Computed values

compound, symmetry, system, functional, remark, result, measured
rhombohedral Co3Mn, "R-3m, rhombohedral", -0.5% biaxial strain in the (0001) plane, DFT-PBEsol, -, lattice constant a 7.872 Å; lattice constant c 2.444 Å; density 8.801 g/cm³; mean distance to the nearest neighbour 2.414 Å; shortest distance from Co to its first shell of neighbours 2.414 Å; longest distance from Co to its first shell of neighbours 2.444 Å, -
O3-type CrNaS2, -, -3% biaxial strain in the (0001) plane, DFT-PBEsol, -, lattice constant a 3.431 Å; lattice constant c 19.69 Å; density 3.452 g/cm³; mean distance to the nearest neighbour 2.479 Å; shortest distance from Cr to its first shell of neighbours 2.372 Å; longest distance from Cr to its first shell of neighbours 2.372 Å, "unstrained CrNaS2 (F5_1, R-3m): a = 3.554, c = 19.52 Å; unstrained CrNaS2 (caswellsilverite, R-3m): density = 3.3 g/cm³ (calculated from cell, X-ray)"
triclinic Ba4Se3S5, "P1, triclinic", -, DFT-r2SCAN, -, lattice constant a 4.860 Å; lattice constant b 9.207 Å; lattice constant c 9.535 Å; density 4.182 g/cm³; mean distance to the nearest neighbour 2.551 Å, -
rhombohedral Sn2In2AuSb, "R3m, rhombohedral", -1.2% biaxial strain in the (0001) plane, DFT-r2SCAN, -, lattice constant a 4.467 Å; lattice constant c 28.42 Å; density 7.968 g/cm³; mean distance to the nearest neighbour 2.898 Å; shortest distance from Sn to its first shell of neighbours 2.783 Å; longest distance from Sn to its first shell of neighbours 3.267 Å, -
monoclinic B8N7P, "Cm, monoclinic", -, DFT-PBE, -, lattice constant a 8.809 Å; lattice constant b 2.646 Å; lattice constant c 9.232 Å; density 3.379 g/cm³; mean distance to the nearest neighbour 1.591 Å; β of the conventional cell 100.1 °, -
trigonal Pb5C3Ge2, "P3m1, trigonal", at 1.5 GPa, rev-vdW-DF2, -, lattice constant a 3.686 Å; lattice constant c 19.36 Å; density 8.874 g/cm³; mean distance to the nearest neighbour 2.470 Å; shortest distance from Pb to its first shell of neighbours 2.273 Å; longest distance from Pb to its first shell of neighbours 2.995 Å, -
tetragonal TiZrBa2O6, "P4mm, tetragonal", -, DFT-PBE, -, lattice constant a 5.810 Å; lattice constant c 4.249 Å; density 5.902 g/cm³; mean distance to the nearest neighbour 2.159 Å; shortest distance from O to its first shell of neighbours 1.804 Å; longest distance from O to its first shell of neighbours 2.151 Å, -
monoclinic HfSnSiO6, "P2, monoclinic", at 4.5 GPa, DFT-PBEsol, -, lattice constant a 5.320 Å; lattice constant b 6.339 Å; lattice constant c 5.662 Å; density 4.165 g/cm³; mean distance to the nearest neighbour 1.745 Å; shortest distance from Sn to its first shell of neighbours 1.915 Å, -
trigonal Ga3InCu4O8, "P-3m1, trigonal", -, DFT-PBEsol, -, lattice constant a 3.050 Å; lattice constant c 22.96 Å; density 6.340 g/cm³; mean distance to the nearest neighbour 1.887 Å; shortest distance from O to its first shell of neighbours 1.830 Å; longest distance from O to its first shell of neighbours 2.016 Å, -
orthorhombic MoW3O12, "Pmm2, orthorhombic", -3% uniaxial strain along [001], DFT-PBEsol, -, lattice constant a 5.349 Å; lattice constant b 10.70 Å; lattice constant c 3.819 Å; density 6.376 g/cm³; mean distance to the nearest neighbour 1.835 Å; shortest distance from Mo to its first shell of neighbours 1.725 Å, -
hexagonal CdPd2, "P6_3/mmc, hexagonal", -, DFT-PBE, -, lattice constant a 5.285 Å; lattice constant c 17.56 Å; density 10.17 g/cm³; mean distance to the nearest neighbour 2.790 Å, -
orthorhombic Co3Fe, "Pmm2, orthorhombic", -1% biaxial strain in the (001) plane, DFT-PBEsol, -, lattice constant a 2.442 Å; lattice constant b 4.007 Å; lattice constant c 4.308 Å; density 9.162 g/cm³; mean distance to the nearest neighbour 2.442 Å; shortest distance from Co to its first shell of neighbours 2.442 Å, -
rhombohedral Ga5NP4, "R3m, rhombohedral", -, DFT-PBE, -, lattice constant a 3.779 Å; lattice constant c 46.17 Å; density 4.245 g/cm³; mean distance to the nearest neighbour 2.258 Å, -
hexagonal In2CuCo, "P-6m2, hexagonal", -, DFT-PBEsol, -, lattice constant a 3.032 Å; lattice constant c 8.194 Å; density 8.966 g/cm³; mean distance to the nearest neighbour 2.666 Å; shortest distance from Cu to its first shell of neighbours 2.753 Å; longest distance from Cu to its first shell of neighbours 3.032 Å, -
cubic BaZrO3, Pm-3m, -1% biaxial strain in the (111) plane, DFT-PBE, -, lattice constant a 4.206 Å; density 6.172 g/cm³; mean distance to the nearest neighbour 2.274 Å; shortest distance from Zr to its first shell of neighbours 2.103 Å; longest distance from Zr to its first shell of neighbours 2.103 Å; strain normal to the (111) plane 0.719 %, "unstrained BaZrO3 (Pm-3m): a = 4.19 Å; unstrained BaZrO3 (cubic, Pm-3m): density = 6.26 g/cm³ (theoretical density)"
4H-SiC, "P6_3mc, hexagonal", -3% biaxial strain in the (0001) plane, DFT-PBE, -, lattice constant a 3.001 Å; lattice constant c 10.19 Å; density 3.351 g/cm³; mean distance to the nearest neighbour 1.853 Å; shortest distance from C to its first shell of neighbours 1.852 Å; longest distance from C to its first shell of neighbours 1.895 Å, "unstrained SiC (4-layer polytype, P63mc): density = 3.21 g/cm³ (ceramic, sintered, mixed 4H/6H, powder with 0.6 wt% O); unstrained SiC (4H, P63mc): a = 3.081, c = 10.085 Å"
orthorhombic TiHfSr2O6, "Amm2, orthorhombic", +3% biaxial strain in the (100) plane, DFT-PBE, -, lattice constant a 7.860 Å; lattice constant b 5.949 Å; lattice constant c 6.020 Å; density 5.870 g/cm³; mean distance to the nearest neighbour 2.066 Å; shortest distance from Sr to its first shell of neighbours 2.581 Å, -
monoclinic Ta2LuYO8, "C2, monoclinic", +2.4% biaxial strain in the (001) plane, DFT-r2SCAN, -, lattice constant a 7.134 Å; lattice constant b 11.17 Å; lattice constant c 5.068 Å; density 8.391 g/cm³; mean distance to the nearest neighbour 1.961 Å; shortest distance from Y to its first shell of neighbours 2.314 Å, -
tetragonal SnFeBa2O6, "P4/mmm, tetragonal", -1.5% uniaxial strain along [001], DFT-PBEsol, -, lattice constant a 4.069 Å; lattice constant c 7.857 Å; density 6.960 g/cm³; mean distance to the nearest neighbour 2.120 Å; shortest distance from Sn to its first shell of neighbours 2.034 Å; longest distance from Sn to its first shell of neighbours 2.086 Å, -
SeS, P1, P1 order with 67% unlike pairs, PBE+D3(BJ), doubtful, lattice constant a 4.121 Å, -
t-ZrO2, -, +3% biaxial strain in the (110) plane, DFT-PBE, -, lattice constant a 3.655 Å; lattice constant c 5.439 Å; density 5.637 g/cm³; mean distance to the nearest neighbour 2.077 Å; shortest distance from Zr to its first shell of neighbours 2.077 Å; longest distance from Zr to its first shell of neighbours 2.077 Å, "unstrained ZrO2 (tetragonal, P42/nmc): a = 5.11 Å (face-centred fluorite-type cell), density = 6.1 g/cm³"
tetragonal MnHfSr2O6, "P4/mmm, tetragonal", -, DFT-PBEsol, not the ground state, lattice constant a 3.988 Å; lattice constant c 7.795 Å; density 6.758 g/cm³; mean distance to the nearest neighbour 2.087 Å; shortest distance from Hf to its first shell of neighbours 1.994 Å; longest distance from Hf to its first shell of neighbours 2.063 Å, -
CsCu2Cl3, Cmcm, +4.5% biaxial strain in the (001) plane, DFT-r2SCAN, -, lattice constant a 10.25 Å; lattice constant b 12.76 Å; lattice constant c 5.091 Å; density 3.653 g/cm³; mean distance to the nearest neighbour 2.530 Å; shortest distance from Cs to its first shell of neighbours 3.579 Å, "CsCu2Cl3 (Cmcm): a = 9.49, b = 11.88, c = 5.61 Å (diffraction, on the paper's own axes)"
orthorhombic Ag2FBr, "Amm2, orthorhombic", at 4 GPa, DFT-PBEsol, -, lattice constant a 3.875 Å; lattice constant b 3.705 Å; lattice constant c 9.502 Å; density 7.658 g/cm³; mean distance to the nearest neighbour 2.463 Å; shortest distance from F to its first shell of neighbours 2.305 Å, -